First-principles data

Measurements on CdP2 (P43212) find a highest zone-centre phonon of 465.7 cm⁻¹ (single crystal, infrared reflectance). Within rVV10, CdP2 (No. 164) (remark: without LO-TO splitting) is found to have a highest optical phonon frequency at Γ of 508 1/cm.

Within SevenNet-l3i5 (machine-learned potential), ZnLa2O2 (No. 139) is found to have a K0 of 41 GPa.

Within HSE06, Cu3Si (No. 123) is found to have a calculated electronic band gap of 0.0 eV.

Within r²SCAN, wurtzite BeTe (+0.75% (11-20) biaxial strain) is found to have a strain along the (11-20) plane normal of -0.328 %.

Within HSE06, Mg2Pd2Al (Immm) is found to have a formation energy from the elements of -0.8 eV atom⁻¹.

Within optB86b-vdW, Ti2Y (No. 166) is found to have a formation energy from the elements of 0.2 eV atom⁻¹.

HfSSe (No. 164) was studied in sX-LDA, where its calculated electronic band gap equals 1.0 eV.

Within PET-OMAD-S (machine-learned potential), SrMg2InGe (I4mm) is found to have a K0 of 41 GPa.